When Li2TiO3 (C2/c) is measured, the volume is 8.86 Å³/atom (diffraction). With SevenNet-l3i5 (machine-learned potential), we obtain for lithium metatitanate in Immm, orthorhombic a volume of 9 Å³ per atom.
Calculations on BaEuSnS4 in P21/c with PBE+U yield a unit-cell edge length a of 7.976 Å, a b of 9.217 Å, a unit cell dimension c of 12.00 Å and an interaxial angle β in the conventional cell of 116.4 °.
Calculations on RhNiAl₂ in P4/mmm, tetragonal with DFT-PBE yield a volume of 13 Å³ per atom.
With MACE-MPA-0 (machine-learned potential), we obtain for ZnTe in F-43m (+3% uniaxial strain along [110]) an energy relative to the unstrained structure of 4.409 meV atom⁻¹ and a uniaxial stress σ (positive in tension) of 1.550 GPa.
Calculations on ordered Si₀.₅Sn₀.₅ in I-4m2, tetragonal with DFT-PBEsol yield a density of states within about 0.2 eV of the Fermi energy of 0.401 states/eV per atom and an average Fermi velocity of 12.57 10⁵ m/s.
With PBE0, we obtain for cubic perovskite PZO a theoretical VBM–CBM gap of 4.2 eV.
Calculations on ordered In₀.₂₅Al₀.₇₅N in P3m1, trigonal with DFT-PBE yield a formation energy per atom of -0.9 eV atom⁻¹.
Calculations on Al₃B₅N₈ in Pmm2, orthorhombic (at 1 GPa) with DFT (r2SCAN) yield a CBM effective mass of 0.70 m₀.
With DFT-PBE, we obtain for NaKH₂S₂ in Pccm, orthorhombic a volume of 25 Å³ per atom.
With rev-vdW-DF2, we obtain for BeTiCTe in R3m, rhombohedral a density of states within about 0.2 eV of the Fermi energy of 0.689 states/eV per atom and an average Fermi velocity of 3.226 10⁵ m/s.
With DFT-PBEsol, we obtain for Ti3O5 in C2/m (-0.5% biaxial strain in the (100) plane) (remark: doubtful) a density of states within about 0.4 eV of the Fermi energy of 0.370 states/eV per atom.
In experiments on CdSe (P63mc), the volume is 28.05 Å³/atom (diffraction). Calculations on zinc blende cadmium selenide with DFT-PBE yield a volume of 29 Å³ per atom.
With DFT-PBE, we obtain for CeNiAs in P6₃/mmc, hexagonal (remark: doubtful: it includes the strain energy of another functional's geometry) a formation energy per atom of -1.0 eV atom⁻¹.
Calculations on ordered ZnSe₀.₅Te₀.₅ in P3m1, trigonal with SCAN yield a CBM effective mass of 0.12 m₀.
With DFT (r2SCAN), we obtain for Ge3Si in R3m a theoretical VBM–CBM gap of 0.6 eV.
Calculations on ordered Ge₁.₅Si₁.₅N₄ in Pm, monoclinic with GLLB-SC yield a CBM effective mass of 0.37 m₀.
Calculations on Ni6SbS2 in I4mm with DFT (r2SCAN) yield a volume of 13 Å³ per atom.
With DFT-PBEsol, we obtain for SrCaRu₂O₆ in I-42m, tetragonal a volume of 12 Å³ per atom.
With DFT-PBEsol, we obtain for MgSc in Pm-3m a density of states within about 0.2 eV of the Fermi energy of 1.217 states/eV per atom and an average Fermi velocity of 3.154 10⁵ m/s.
In experiments on SiC (4H, P63mc), the band gap is 3.23 eV (300 K). With HSE06@PBE, we obtain for 10H-SiC in P3m1 a theoretical VBM–CBM gap of 2.9 eV.
With DFT (LDA), we obtain for Ti₂SiGeO₈ in Imm2, orthorhombic a volume of 9 Å³ per atom.
With PET-OMAD-S (machine-learned potential), we obtain for Tl₉Sb₂AsS₉ in P3m1, trigonal ((11-20) plane strained biaxially by +3%) a volume of 27 Å³ per atom.
With DFT-PBEsol, we obtain for Zr₂TaCo₃ in Cm, monoclinic a d_avg (Zr site to first-shell neighbours) of 2.865 Å.
With r²SCAN+rVV10, we obtain for WMoS₂Te₂ in P-6m2, hexagonal (at 4 GPa) a lowest zone-centre optic mode frequency (negative when imaginary) of 35.18 1/cm.
With hybrid DFT (HSE06), we obtain for Sr3CoFe2O6 in P4/mmm a magnetic moment per atom of 0.8 μ_B/atom.
Calculations on LaBiFe₂O₆ in R3, rhombohedral (+2% biaxial strain in (0001), no Poisson relaxation) with DFT-PBE yield a highest spin moment of any atom of 3.732 Bohr magnetons and a direction-averaged in-plane stress σip (positive for tension) of 6.243 GPa.
Calculations on MoReTe₄ in P-6m2, hexagonal with r²SCAN+rVV10 yield a density of states within about 0.2 eV of the Fermi energy of 0.315 states/eV per atom and a degree of spin polarisation around EF of 78.18 %.
Calculations on Cu₃V₂FeO₆ in C2/m, monoclinic with PBE+U yield a magnetic moment per atom of 0.0 μ_B/atom.
Calculations on ordered Ge₀.₅Si₂.₅N₄ in I-4, tetragonal (+3% biaxial strain in (001), no Poisson relaxation) with GFN1-xTB (tight binding) (remark: doubtful) yield a hole conductivity effective mass (directional harmonic mean) of 2.732 m₀.
Calculations on In₂AlSb₃ in P3m1, trigonal with DFT (r2SCAN) (remark: without LO-TO splitting) yield a highest Γ-point phonon frequency of 318 1/cm.
Calculations on hcp iridium ((11-20) plane strained biaxially by +3%) with DFT-PBE (remark: doubtful) yield an average Fermi velocity of 4.940 10⁵ m/s.
Calculations on TaGe₂Sb in R3m, rhombohedral ((0001) plane strained biaxially by +2%) with r²SCAN+rVV10 yield a density of states within about 0.2 eV of the Fermi energy of 0.510 states/eV per atom, an average Fermi velocity of 3.606 10⁵ m/s, an energy relative to the unstrained structure of 6.916 meV atom⁻¹ and a direction-averaged in-plane stress σip (positive for tension) of 2.615 GPa.